When Rb2InBiI6 (R3) is calculated with optB88-vdW (remark: without LO-TO splitting), the highest zone-center phonon frequency is 105 cm-1.

We ran MS-B86bl on SrCa2Ga3 (No. 123) and found that its formation energy is -0.36 eV/atom.

We ran DFT (PBEsol) on MoMnFeAl (No. 99) ((100)-plane biaxial strain: +1.2%) and found that its lowest optical phonon at the zone centre (negative if imaginary) is 122.7 cm⁻¹.

We ran mBEEF on ScAlN2 (C2/m) and found that its formation energy is -1.63 eV/atom.

We ran DFT (PBEsol) on ZrAgGa (P-6m2) (on the lattice of ZrAgAl) and found that its density of states within about 0.2 eV of the Fermi level is 0.690 states/eV per atom, its mean Fermi velocity is 3.754 10⁵ m/s, its Drude plasma energy (mean over directions) is 4.018 eV, its Drude plasma energy (in the basal plane) is 3.126 eV, its Drude plasma energy (along c) is 5.374 eV and its resistivity times mean free path, ρλ (mean over directions) is 13.18 10⁻¹⁶ Ω m².

We ran optB88-vdW on LaCu2Ga3 (No. 191) ((10-10)-plane biaxial strain: +1.6%) and found that its density of states within about 0.2 eV of the Fermi level is 0.334 states/eV per atom, its energy relative to the unstrained cell is 4.074 meV/atom and its mean in-plane stress, positive in tension is 2.282 GPa.

We ran DFT (PBEsol) on Mo2WRh5 (No. 38) and found that its density of states within about 0.4 eV of the Fermi level is 0.766 states/eV per atom, its shear modulus (Hill average) is 160.5 GPa, its Young's modulus (Hill average) is 409.9 GPa, its highest zone-centre vibration of the computed cell is 249.8 cm⁻¹, its energy of mixing from Mo3Rh5 and W3Rh5 in the Amm2 structure is -6.172 meV/atom and its Poisson's ratio (Hill average) is 0.277.

We ran DFT (r2SCAN) on ScInN2 (No. 160) (uniaxial strain ε = +1.5% along [0001]) and found that its energy relative to the unstrained cell is 1.936 meV/atom and its uniaxial stress, positive in tension is 2.925 GPa.

We ran hybrid DFT (HSE06) on LiCdIrH6 (No. 216) and found that its density is 6.767 g/cm³, its mean distance to the nearest neighbour is 1.820 Å, its lattice constant a is 6.781 Å and its mean distance from the Li site to its 12 nearest neighbours is 2.398 Å.

We ran GW (G0W0 from r2SCAN) on Rb2NaInCl4 (No. 10) and found that its computed band gap is 5.26 eV.

We ran HSE06+D3 on HP1-SiS2 (P21/c) (at 8 GPa) and found that its lattice constant a is 5.758 Å, its lattice constant b is 7.058 Å, its lattice constant c is 5.651 Å, its density is 2.780 g/cm³, its mean distance to the nearest neighbour is 2.098 Å and its shortest distance from Si to its first shell of neighbours is 2.094 Å. When SiS2 (Ibam) at ambient pressure is measured, the density is 2020 kg/m³ (298 K).

When CN (No. 58) (-4.5% biaxial strain in (010), no Poisson relaxation) is calculated with HISS (remark: without LO-TO splitting), the highest zone-center phonon frequency is 1627 cm-1. In the lab, unstrained CN (Pbca) shows a highest zone-centre phonon of 2340 cm⁻¹ (20 K, Raman spectroscopy).

When HfZr5As8 (No. 82) is calculated with DFT (r2SCAN), the density of states within about 0.4 eV of the Fermi level is 0.201 states/eV per atom, the highest zone-centre vibration of the computed cell is 220.3 cm⁻¹ and the energy of mixing from Hf3As4 and Zr3As4 in the I-43d structure is -0.091 meV/atom.

When NbTiMo2 (Imm2) (on the lattice of NbWMo2) is calculated with DFT (LDA), the density of states within about 0.2 eV of the Fermi level is 0.922 states/eV per atom and the mean Fermi velocity is 4.085 10⁵ m/s.

When Hg8SeTe7 (P-42m) is calculated with Stillinger-Weber (force field), the bulk modulus is 43 GPa.

When LaSn2Sb (No. 123) is calculated with TM, the density of states within about 0.4 eV of the Fermi level is 0.617 states/eV per atom.

When Sn2Ge3SSe4 (No. 160) is calculated with DFT (r2SCAN) (remark: doubtful: it relaxed to a cell whose proportions differ from the given one's by over 8%), the volume is 25.0 Å³/atom.

We ran TASK on TlGaF4 (P4/mmm) (remark: doubtful) and found that its mean electron effective mass is 0.65 m_e.

When Ag2ZnGeTe4 (No. 121) is calculated with rev-vdW-DF2, the lowest optical phonon at the zone centre (negative if imaginary) is 24.28 cm⁻¹.

We ran HISS on Os4Al3Si (No. 123) and found that its density of states within about 0.2 eV of the Fermi level is 0.444 states/eV per atom, its shear modulus (Hill average) is 152.2 GPa, its Young's modulus (Hill average) is 388.5 GPa, its elastic constant C11 is 486.4 GPa, its elastic constant C12 is 201.5 GPa and its elastic constant C13 is 191.8 GPa.

When SrZn2Y (No. 225) is calculated with DFT (r2SCAN), the volume is 25.4 Å³/atom.

When lutetium disilicide (LuSi2) (No. 141) is calculated with DFT (r2SCAN), the density of states within about 0.2 eV of the Fermi level is 0.318 states/eV per atom, the Drude plasma energy (mean over directions) is 5.242 eV, the Drude plasma energy (in the basal plane) is 4.274 eV, the Drude plasma energy (along c) is 6.776 eV, the resistivity times mean free path, ρλ (mean over directions) is 14.60 10⁻¹⁶ Ω m² and the resistivity times mean free path, ρλ (in the basal plane) is 20.05 10⁻¹⁶ Ω m².

When BaRhIrSn2 (No. 119) is calculated with DFT (LDA), the density of states within about 0.2 eV of the Fermi level is 0.408 states/eV per atom.

We ran DFT (LDA) on Ba3O2Te (No. 164) and found that its mean electron effective mass is 0.43 m_e.

We ran vdW-DF-C09 on MgHgS2 (No. 166) (under an applied pressure of 2 GPa) and found that its volume is 22.6 Å³/atom.

When Hf2IrPd (No. 139) is calculated with DFT (r2SCAN), the formation energy is -0.83 eV/atom.

We ran OFR2 on Zr2AlC (No. 160) and found that its formation energy is -0.74 eV/atom.

When Cu2CdSiSSe3 (No. 8) (uniaxial strain ε = -0.8% along [100]) is calculated with TM, the volume is 21.1 Å³/atom.

When Fr2LuAgI2Br4 (No. 139) is calculated with r2SCAN+SOC, the computed band gap is 3.02 eV.

We ran MN12-L on half-Heusler ZrIrSb and found that its mean electron effective mass is 2.67 m_e.

When Hg2STe (I-42d) is calculated with hybrid DFT (HSE06), the computed band gap is 0.00 eV.

We ran MACE-MPA-0 (machine-learned potential) on Hf2NbIn (P4/mmm) and found that its bulk modulus is 112 GPa.